Simulation summary

Calculations on pyrite-type PtP₂ with DFT-PBE yield a formation energy from the elements of -0.72 eV/atom.

With DFT-r2SCAN, we obtain for SrRu2Sb2 (I4/mmm) a shear modulus of elasticity of 47 GPa and a Young's modulus (Y) of 120 GPa.

Calculations on Y₃NiAl₃Ge₂ (yttrium nickel aluminum germanide) (No. 189) with DFT-PBE yield a shear modulus of elasticity of 57 GPa and a Young's modulus (Y) of 141 GPa.

With DFT-r2SCAN, we obtain for TaMn₂B₄ (tantalum manganese boride) (No. 71) a magnetic moment per atom of 0.66 μ_B/atom.

With HSE06+D3, we obtain for CdHfBr₆ (cadmium hafnium bromide) (No. 146) a formation energy from the elements of -1.32 eV/atom.

Calculations on Na3Ca(SO4)2F (Fmm2) with DFT-PBEsol yield a formation energy from the elements of -2.13 eV/atom.

With DFT-PBE, we obtain for Li2ZnGe (F-43m) a ρ of 4.30 g cm⁻³, a formation energy with respect to competing phases of 14 meV/atom, an atomization energy per atom of 2.34 eV/atom and a density of states at the Fermi level of 0.03 per eV per atom. In the lab, Li2ZnGe (low-temperature β, Li2ZnSi type, P-3m1) shows a density of 3.77 g/cm³ (X-ray density, X-ray diffraction).

Calculations on La₂Lu₂Hf₃O₁₂ (lanthanum lutetium hafnium oxide) (No. 2) with DFT-PBE yield a mean atomic volume of 14.0 Å³/atom.

With derived from the filling of voids (a learned potential's choice of filling), we obtain for PbMoF₆ (lead molybdenum fluoride) (No. 148) (element: Li) a Li intercalation capacity of 63 mAh/g.

Calculations on the Mg-Ta-Be compound MgTa₂Be₃ (No. 194) with DFT-r2SCAN yield a ρ of 8.73 g cm⁻³, an atomization energy per atom of 4.79 eV/atom and a density of states at the Fermi level of 0.50 per eV per atom.

Calculations on the Pd-In compound PdIn (No. 198) with DFT-r2SCAN yield a formation energy from the elements of -0.57 eV/atom. Measurements on PdIn (Pm-3m) find a formation enthalpy of -122.8 kJ/mol (powder, 320 K, liquid-tin solution calorimetry).

Calculations on the Rh-Be-Al compound Rh₂BeAl (No. 4) with DFT-r2SCAN yield a formation energy from the elements of -0.67 eV/atom.

With r2SCAN+rVV10, we obtain for NaBiW₂O₈ (sodium bismuth tungsten oxide) (No. 82) a ρ of 7.75 g cm⁻³, a formation energy with respect to competing phases of -13 meV/atom and an atomization energy per atom of 5.80 eV/atom.

With r2SCAN+U, we obtain for K₂NiF₅ (potassium nickel fluoride) (No. 65) a ρ of 3.17 g cm⁻³.

Calculations on Li₅Ru₄Rh₆Si₅ (lithium ruthenium rhodium silicide) (No. 139) with DFT-r2SCAN yield a magnetic moment per atom of 0.00 μ_B/atom.

Calculations on the Y-Ru-Ga compound YRuGa₃ (No. 221) with DFT-r2SCAN yield a magnetic moment per atom of 0.00 μ_B/atom.

Calculations on Mg₂SiS₄ (No. 121) with DFT-HSE06 yield a formation energy from the elements of -1.22 eV/atom.

With r2SCAN+U, we obtain for Ni₅Cr₂O₈ (nickel chromium oxide) (No. 71) a formation energy from the elements of -1.56 eV/atom.

With DFT-PBE, we obtain for Ni5P (Cmcm) a calculated band gap E_g of 0.00 eV.

Calculations on bonaccordite (Ni₂FeO₂(BO₃)) with r2SCAN+U yield a formation energy from the elements of -1.80 eV/atom.

Calculations on Cs₂(AsF₆)F (No. 148) with DFT-r2SCAN yield a magnetic moment per atom of 0.00 μ_B/atom.

Calculations on MnF₄ (manganese fluoride) (No. 5) with r2SCAN+U yield a mean atomic volume of 11.3 Å³/atom.

Calculations on LaBr₂ (lanthanum bromide) (No. 194) with DFT-PBE yield a formation energy from the elements of -1.81 eV/atom.

Calculations on Ac2NiVO6 (C2/m) with r2SCAN+U yield a calculated minimum direct energy gap of 1.04 eV.